Computed values

1. Bi2O2S [Pnnm, orthorhombic]: r2SCAN volume 18.1 Å³/atom
2. MgTiO2(OH)2 [P21/c]: HSE06 theoretical band gap 4.10 eV
3. RbCa2Nb3O10 [P4/mmm]: HSE06 volume 14.3 Å³/atom [measured: volume 13.88 Å³/atom (298 K, diffraction)]
4. NiMn(OH)6 [P1]: r2SCAN+U+rVV10 magnetic moment 0.00 μB/atom
5. HgBr [I4/mmm, tetragonal]: r2SCAN+rVV10 formation energy -0.49 eV/atom [measured: formation enthalpy -48.7 kcal/mol for Hg2Br2 (298 K)]
6. ZrGa2 [Cmmm, orthorhombic]: r2SCAN formation energy -0.62 eV/atom
7. La3Ag4Sn4 [Immm]: r2SCAN volume 25.4 Å³/atom
8. KTaH6 [P-4m2], no spin: PBE density 4.22 g/cm³, cohesive energy 2.78 eV/atom
9. LiMnSi [P4/nmm, tetragonal]: r2SCAN formation energy -0.19 eV/atom
10. YAuGe [P63mc]: PBEsol formation energy -0.91 eV/atom
11. Na4Fe3O8 [R-3m, rhombohedral]: r2SCAN+U (remark: the magnetic order is undecided) largest atomic moment 3.40 μB, magnetisation 0.87 T, lead of parallel spins over the best other order 1 meV per magnetic atom
12. LiCoSe2 [I-42d]: r2SCAN+rVV10 density 4.30 g/cm³, cohesive energy 3.57 eV/atom, states at Fermi level 0.727 per eV per atom